{"compound": "yttrium aluminum indium nitride YAl₂InN₄", "space_group": "Cmmm", "method": "GGA-PBE", "calculated density [g cm⁻³]": 5.622, "mean nearest-neighbour (NN) spacing [Å]": 2.240, "cell parameter a [Å]": 6.375, "b-axis lattice constant [Å]": 8.989, "c [Å]": 3.233, "mean bond length between the In site and its 6 nearest neighbours [Å]": 2.242}
{"compound": "S5 Se3 Sn4", "space_group": "R3m", "system": "-2.25% strain along the [11̄00] axis, no transverse cell relaxation", "method": "DFT-LDA", "remark": "doubtful: the gap is so narrow that the bands may be inverted", "directionally averaged hole effective mass (harmonic mean) [m_0]": 0.608}
{"compound": "1T-TiSe₂", "system": "ε_biax = -2% in the (0001) plane", "method": "r2SCAN+D3(BJ)", "density of electronic states g(E) within roughly 0.2 eV on either side of the Fermi level [states/eV per atom]": 0.255, "mean Fermi velocity ⟨v_F⟩ [10⁵ m/s]": 3.959, "strain energy E_s [meV/atom]": 9.010, "mean in-plane normal stress in the tension-positive convention [GPa]": -3.149}
{"compound": "cadmium zinc selenide Cd₃ZnSe₄", "space_group": "Pm", "method": "PET-OMAD-S (machine-learned potential)", "minimum optical phonon frequency ω_min at the Γ point (imaginary modes negative) [1/cm]": 32.37}
{"compound": "hafnium zirconium niobium nitride HfZrNbN₃", "space_group": "I4mm", "system": "ε_biax = +1% in the (110) plane", "method": "r²SCAN", "strain energy E_s [meV/atom]": 4.237, "mean in-plane normal stress in the tension-positive convention [GPa]": 6.187}
{"compound": "B20 NiSi", "measured": "NiSi (Pnma): density = 5.99 g/cm³", "method": "GGA-PBE", "cell parameter a [Å]": 4.518, "calculated density [g cm⁻³]": 6.248, "mean nearest-neighbour (NN) spacing [Å]": 2.366, "shortest Ni–X distance (X any atom) [Å]": 2.366}
{"compound": "SrSc2NbO6", "space_group": "R32", "method": "GGA-PBEsol", "density of electronic states g(E) within roughly 0.2 eV on either side of the Fermi level [states/eV per atom]": 0.473}
{"compound": "VSe2", "space_group": "P-3m1", "system": "at 3 GPa", "method": "r2SCAN+D3(BJ)", "atomic volume [Å³/atom]": 18.5}
{"compound": "Ge1 Hg1 Li4 O4", "space_group": "C2/m", "method": "PBE+D3(BJ)", "remark": "doubtful: it includes the strain energy of another functional's geometry", "ΔH_f [eV per atom]": -1.37}
{"compound": "barium aluminum tantalum oxide Ba₂AlTaO₆", "space_group": "P4/mmm", "method": "r2SCAN+D3(BJ)-ATM", "bulk modulus [GPa]": 177}
{"compound": "yttrium scandium nitride YSc₄N₅", "space_group": "I4/m", "system": "ε_biax = +2% in the (110) plane", "method": "HSE", "theoretical E_g [eV]": 0.89}
{"compound": "hafnium titanium nitride Hf₂Ti₃N₅", "space_group": "C2/m", "method": "r²SCAN", "density of electronic states g(E) within roughly 0.2 eV on either side of the Fermi level [states/eV per atom]": 0.376}
{"compound": "barium copper fluoride BaCuF₄", "space_group": "Cmc2₁", "measured": "volume = 14.46 Å³/atom (diffraction)", "method": "r²SCAN", "remark": "doubtful: this method may have relaxed the cell to another structure than the given one", "atomic volume [Å³/atom]": 14.1}
{"compound": "Bi2 O2 S1", "space_group": "I4/mmm", "method": "GGA-PBEsol", "minimum optical phonon frequency ω_min at the Γ point (imaginary modes negative) [1/cm]": 57.35}
{"compound": "zinc tin nitride ZnSnN₂", "space_group": "R3̄m", "method": "GGA-PBEsol", "calculated density [g cm⁻³]": 7.940, "mean nearest-neighbour (NN) spacing [Å]": 2.218, "cell parameter a [Å]": 3.160, "c [Å]": 15.39, "mean bond length between the Sn site and its 6 nearest neighbours [Å]": 2.205}
{"compound": "C1 N3 Nb2 V2", "space_group": "Cm", "method": "GGA-PBE", "atomic volume [Å³/atom]": 10.1}